* BaInVF6 (P3m1), neutral Ba self-interstitial, supercell size: 27 atoms: B3LYP calculated largest gap near EF 2.115 eV, calculated energy of the lowest unoccupied state relative to the highest occupied state 0.656 eV, cell spin magnetic moment 8 Bohr magnetons, largest local spin magnetic moment μ_spin 2.263 Bohr magnetons
* rhenium triiodide (ReI3) (P2_1/m), Mn on the Re site (7-fold site), site fraction 1/6: HSE (remark: doubtful: the step to a band edge, which was taken from another method's bands, may not hold here) calculated largest gap near EF 0.390 eV, calculated energy of the lowest unoccupied state relative to the highest occupied state 0.390 eV
* La2Zn2AsSbO2 (P4mm), Al on the Zn site, site fraction 1/8: HSE calculated largest gap near EF 0.561 eV, calculated energy of the lowest unoccupied state relative to the highest occupied state 0.000 eV
* Ca3SiO (Imma), Se substituting for Si, 1 in 6: HSE calculated largest gap near EF 0.682 eV, calculated energy of the lowest unoccupied state relative to the highest occupied state 0.000 eV; vs observed: undoped Ca3SiO (Imma): band gap = 0.87 eV (powder, diffuse reflectance)
* ordered Ba0.25Sr0.5Ca0.25Se (P2/m), neutral Ca on the Ba site, supercell size: 32 atoms: r²SCAN50 calculated largest gap near EF 5.409 eV, calculated energy of the lowest unoccupied state relative to the highest occupied state 5.409 eV
* BiTeO4 (P1), Sb on the Te site (3-fold site), site fraction 1/8: HSE calculated largest gap near EF 1.497 eV, calculated energy of the lowest unoccupied state relative to the highest occupied state 1.181 eV, cell spin magnetic moment 1 Bohr magnetons, largest local spin magnetic moment μ_spin 0.157 Bohr magnetons
* MgVO3 (Cmcm), Ru on the Mg site, site fraction 1/6: r²SCAN calculated largest gap near EF 0.535 eV, calculated energy of the lowest unoccupied state relative to the highest occupied state 0.535 eV
* alpha-tellurium dioxide (P4_12_12): HSE calculated largest gap near EF 4.145 eV, calculated energy of the lowest unoccupied state relative to the highest occupied state 4.145 eV; vs observed: optical gap = 3.75 eV (α)
* cinnabar (mercury sulfide) (P3_221), Bi on the S site, site fraction 1/12: r²SCANh (remark: doubtful: the moment doesn't fit the electron count, so bands are partly filled on this k-mesh) calculated largest gap near EF 0.642 eV, calculated energy of the lowest unoccupied state relative to the highest occupied state 0.000 eV, cell spin magnetic moment 0.500 Bohr magnetons, largest local spin magnetic moment μ_spin 0.177 Bohr magnetons; vs observed: undoped HgS (cinnabar (alpha), P3121): band gap = 2.1 eV (direct)
* Cu2ZnSiSe3Te (Cm), neutral Cu on the Te site, supercell size: 32 atoms: HSE (remark: doubtful: the run may have ended in a false, metastable or unconverged electronic or spin state) calculated largest gap near EF 0.305 eV, calculated energy of the lowest unoccupied state relative to the highest occupied state 0.000 eV, cell spin magnetic moment 0.000 Bohr magnetons, largest local spin magnetic moment μ_spin 0.000 Bohr magnetons
* ordered LiInS0.5Te1.5 (C2), Si on the In site, site fraction 1/8: r²SCAN+rVV10+SOC calculated largest gap near EF 1.356 eV, calculated energy of the lowest unoccupied state relative to the highest occupied state 0.000 eV
* GeSi3 (P3m1): HSE calculated largest gap near EF 0.948 eV, calculated energy of the lowest unoccupied state relative to the highest occupied state 0.948 eV